{"formula": "Mo6SbS8", "sg": "R-3", "xc": "DFT (r2SCAN)", "lattice constant a [Å]": 9.250, "lattice constant c [Å]": 11.22, "density [g/cm³]": 5.715, "mean distance to the nearest neighbour [Å]": 2.428, "shortest distance from S to its first shell of neighbours [Å]": 2.396, "longest distance from S to its first shell of neighbours [Å]": 2.664}
{"formula": "LaIrGe3", "sg": "I4mm", "case": "at 4 GPa", "xc": "DFT-PBE", "remark": "without LO-TO splitting", "highest zone-center phonon frequency [cm⁻¹]": 260}
{"formula": "Ca2Mg4AsBi3", "sg": "Cm", "case": "ε_[001] = -2.4%, uniaxial", "xc": "HSE06@PBE", "calculated smallest direct gap [eV]": 1.001}
{"formula": "rock-salt AgCl", "sg": "Fm-3m", "xc": "B3PW91", "calculated band gap [eV]": 2.24, "observed": "band gap = 3.0 eV"}
{"formula": "BaPdZnAs2", "sg": "C2/m", "xc": "PET-OMAD-S (machine-learned potential)", "shear modulus (Hill average) [GPa]": 23.10, "Young's modulus (Hill average) [GPa]": 61.20, "Poisson's ratio (Hill average)": 0.325, "longitudinal speed of sound in a polycrystal [km/s]": 3.547, "transverse speed of sound in a polycrystal [km/s]": 1.808, "elastic Debye temperature [K]": 216.7}
{"formula": "GeSi2N4", "sg": "R3m", "case": "ε_[1-100] = +2.4%, uniaxial", "xc": "HSE06@PBE", "calculated smallest direct gap [eV]": 3.630}
{"formula": "Li6SbBi", "sg": "R-3m", "case": "-0.5% biaxial strain parallel to (0001)", "xc": "HSE06@PBE", "calculated band gap [eV]": 0.97}
{"formula": "SrGa2P2", "sg": "P6_3/mmc", "case": "in the CaGa2P2 lattice", "xc": "DFT-PBE", "elastic constant C44 [GPa]": 47.92, "Poisson's ratio (Hill average)": 0.246, "longitudinal speed of sound in a polycrystal [km/s]": 5.623, "transverse speed of sound in a polycrystal [km/s]": 3.264, "elastic Debye temperature [K]": 388.2}
{"formula": "ZnIr", "sg": "Pm-3m", "xc": "WC", "density of states within about 0.2 eV of the Fermi level [states/eV per atom]": 0.901, "mean Fermi velocity [10⁵ m/s]": 4.663}
{"formula": "VTaNbC3", "sg": "P3m1", "xc": "DFT (r2SCAN)", "density of states within about 0.2 eV of the Fermi level [states/eV per atom]": 0.398}
{"formula": "ordered Mg0.5Zn0.5O", "sg": "P3m1", "xc": "DFT-PBEsol", "calculated band gap [eV]": 1.70, "observed": "Mg0.5Zn0.5O (alloy): band gap = 4.5 eV (film)"}
{"formula": "NaBr2F", "sg": "P4/mmm", "xc": "WC", "formation energy [eV per atom]": -1.37}